Simulation summary

formula	symmetry	case	measured	theory	remark	result
YScAl₂N₄	P4/mmm	-	-	LDA	-	mean electron mass 0.25 m_e
NbSi₃C₂Ge₂	Amm2	under 5 GPa pressure	-	PBE	-	density of states within about 0.2 eV of the Fermi level 0.315 states/eV per atom
trigonal Te	P3121	+2.4% biaxial strain in the (0001) plane	-	PET-OMAD-S+D3(BJ) (machine-learned potential)	doubtful: it relaxed to a cell whose proportions differ from the given one's by over 8%	lowest optical phonon at the zone centre (negative if imaginary) 60.11 cm⁻¹
ordered InSb₀.₇₅As₀.₂₅	P-43m	-	-	HSE06	-	calculated band gap 0.0 eV
ordered Sb₂S₁.₅Se₀.₅Te	-	sheet, uniaxial strain of +2% parallel to the shortest primitive vector	-	PBEsol	-	transverse strain in the plane -0.564 %
Ti₃Ta₂Rh₄Cu	P4mm	-	-	RPBE	doubtful: it includes the strain energy of another functional's geometry	energy of formation -0.4 eV/atom
simple cubic Ge	Pm-3m	-	-	r2SCAN	-	density of states within about 0.4 eV of the Fermi level 0.449 states/eV per atom; highest zone-centre vibration of the computed cell 138.7 cm⁻¹
LiLaRu₂O₆	P4/mmm	-	-	HSE06	-	calculated band gap 0.0 eV
AgAl₃	P4/mmm	-3% equibiaxial strain in (001), other strain components zero	-	PBE	without LO-TO splitting	top optical phonon 320 cm-1
Sr2AlBiO6	P4/mmm	-	-	MACE-MPA-0 (machine-learned potential)	-	shear modulus (Hill average) 83.92 GPa; Young's modulus (Hill average) 206.3 GPa; elastic constant C11 249.8 GPa; elastic constant C12 56.63 GPa; elastic constant C13 69.34 GPa; elastic constant C33 252.6 GPa
wurtzite GaN	-	-	band gap = 3.4 eV (wurtzite, optical)	HSE06@PBE	-	calculated smallest direct gap 2.921 eV
CrMn₂AlN	P4/mmm	-	-	LDA	-	density of states within about 0.2 eV of the Fermi level 0.962 states/eV per atom; spin polarisation near the Fermi level 6.30 %; largest spin moment on one atom 0.958 μB
VTa₂NbN₄	P3m1	under 1.5 GPa pressure	-	PBE	-	volume 12 Å³/atom
ordered Hf₀.₅Zr₀.₅S₂	P-3m1	under 1 GPa pressure	-	PBE+D3(BJ)	-	static permittivity 34
CuMgO₂	P4/mmm	-	-	PBE	-	volume 10 Å³/atom
ZrTe₂	-	sheet, -0.75% in-plane biaxial strain	-	rSCAN	-	work function 5.0 eV
LaPdRuSn₂	I-4m2	-	-	PBEsol	-	volume 22 Å³/atom
KBiO₂	R-3m	-	-	HSE06@PBE	-	calculated band gap 1.8 eV
ordered CdS₀.₇₅Se₀.₂₅	P3m1	-	CdS0.75Se0.25 (alloy, P63mc): refractive index = 2.32 (film, transmission)	PBEsol	doubtful	mean electronic relative permittivity 6.723; long-wavelength refractive index (mean over directions) 2.593
RuCo₂NiSi₈	P2/m	biaxial ε_∥ = +0.5%, (001) plane	-	PBEsol	doubtful: the average over energy may be far from the value at the Fermi level itself, and can even change the other way	density of states within about 0.4 eV of the Fermi level 0.341 states/eV per atom
FeSe₂	P-3m1	-	-	HSE06	not the ground state	largest spin moment on one atom 2.634 μB
Fe₂CoNi	P4mm	-	-	EAM (force field)	without LO-TO splitting	top optical phonon 297 cm-1
GeSb2Te4	I-4m2	-	-	PET-OMat-S (machine-learned potential)	-	volume 32 Å³/atom
ordered In₀.₅Ga₀.₅P₀.₅Sb₀.₅	R3m	uniaxially strained by +3% along [11-20]	-	r2SCAN	-	density of states within about 0.2 eV of the Fermi level 0.108 states/eV per atom